Simulation summary

[DFT-PBEsol] orthorhombic CoGeNiSi [#26], -4.5% [100] uniaxial strain: lattice parameter a = 3.082 angstrom, b = 5.896 angstrom, c = 5.337 angstrom, calculated density = 7.478 g/cc, mean NN distance = 2.285 angstrom, shortest bond length from Co to its first coordination sphere = 2.294 angstrom
[TPSS] plumbous oxide (PbO), two-dimensional (2D) nanosheet, under an in-plane biaxial strain of +1.5%: theoretical minimum direct band gap = 2.538 eV
[SevenNet-l3i5 (machine-learned potential)] IrAg [Cmmm]: lowest zone-center optical phonon frequency (negative if imaginary) = -31.01 cm^-1
[EAM (force field)] rhombohedral CoCu₂Ni₂ [#160], (0001) biaxial strain, ε = +0.5%: cell volume per atom = 11.4 Å^3/atom
[PBE+D3(BJ)] orthorhombic ordered W₀.₅Mo₀.₅S₀.₅TeSe₀.₅ [#31], (010) biaxial strain, ε = +3.6%: theoretical band gap E_g = 0.26 eV
[DFT-PBEsol] monoclinic Ag₂PbS₄Sn [#12], uniaxially strained by +1.6% along [100], zero transverse strain: mean NN distance = 2.683 angstrom, shortest bond length from Ag to its first coordination sphere = 2.648 angstrom, maximum first-shell Ag–neighbour separation r_max = 2.735 angstrom
[DFT-PBEsol] monoclinic Al₄Cu₄PdSn [#8]: cell volume per atom = 14.8 Å^3/atom
[DFT-r2SCAN] Ga4Sb3As [Amm2], at 1.5 GPa: lattice parameter a = 4.227 angstrom, b = 8.449 angstrom, c = 11.93 angstrom, calculated density = 5.604 g/cc, mean NN distance = 2.541 angstrom, ⟨d⟩ from the Sb site to its 4 NNs = 2.615 angstrom
[rVV10] trigonal Ga₂Ge₂Te₅ [#164], at the lattice parameters of Sc₂Ge₂Te₅: density of states N(E) averaged over approximately E_F ± 0.2 eV = 0.464 states/eV per atom
[PET-MAD-S 1.6 (machine-learned potential)] tausonite (strontium titanium trioxide): cell volume per atom = 11.9 Å^3/atom; vs experiment: volume 11.85 Å³/atom (diffraction)
[DFT-PBE] orthorhombic Co₆Mn [#63] (remark: doubtful): density of states N(E) averaged over approximately E_F ± 0.4 eV = 1.339 states/eV per atom, electron spin polarization in an energy window around E_F = -27.48 %, maximum atom-resolved spin moment = 1.440 μB
[DFT (LDA)] monoclinic ordered CdS₀.₂₅Se₀.₂₅Te₀.₅ [#6], at a pressure of 1.5 GPa: cell volume per atom = 28.4 Å^3/atom
[DFT (LDA)] InAlO3 [P63/mmc]: reciprocal of the direction-averaged inverse hole effective mass = 1.440 m0
[PET-MAD-S 1.6 (machine-learned potential)] orthorhombic ordered SrZr₀.₂₅Ti₀.₇₅O₃ [#47], (010) biaxial strain, ε = +1%: E_strain = 2.761 meV atom⁻¹, average of the two in-plane principal stresses (tension taken as positive) = 3.408 GPa
[DFT-PBE] Li2MnCoP2 [P-4m2]: density of states N(E) averaged over approximately E_F ± 0.2 eV = 0.544 states/eV per atom
[DFT-PBEsol] sulvanite-type copper tantalum sulfide (remark: without LO-TO splitting): highest Γ-point phonon frequency = 415 cm^-1; vs experiment: Cu3TaS4 (P-43m): highest zone-centre phonon 413 cm⁻¹ (nanostructure, Raman)